First-principles data

When C2H12N12O4 (C2/c) at ambient pressure is measured, the volume is 9.21 Å³/atom (173 K, diffraction). At the PET-MAD-S 1.6+D3(BJ) (machine-learned potential) level, C2H12N12O4 in C2/c, monoclinic (under 1 GPa pressure) shows a volume of 8.6 A^3/atom. According to r2SCAN meta-GGA, MoRh in P4/mmm, tetragonal ((001)-plane biaxial strain: -0.8%) has a volume of 14.4 A^3/atom. Measurements on Na3AlF6 (P21/c) at ambient pressure find a volume of 11.79 Å³/atom (295 K, diffraction). At the DFT-LDA level, Na3AlF6 in I4/mmm, tetragonal (under 20 GPa pressure) shows a volume of 10.7 A^3/atom. In the lab, TiSe2 (P-3m1) shows a volume of 21.60 Å³/atom (diffraction). At the GGA-PBEsol level, TiSe2 in C2/m shows a volume of 24.3 A^3/atom. At the r2SCAN meta-GGA level, Nb3V5Pd in Imm2, orthorhombic shows a volume of 15.1 A^3/atom. Experimentally, C10H8 (P21/c) has a volume of 9.50 Å³/atom (80 K, diffraction). According to HSE06+D3(BJ), C10H8 in P21/c has a volume of 9.2 A^3/atom. According to SevenNet-0 (machine-learned potential), MnIr2Al4 in R-3m, rhombohedral has a volume of 15.2 A^3/atom. At the HSE06 hybrid DFT level, AgAuZnSiS4 in I-4, tetragonal ((001)-plane biaxial strain: +1%) shows a volume of 20.9 A^3/atom.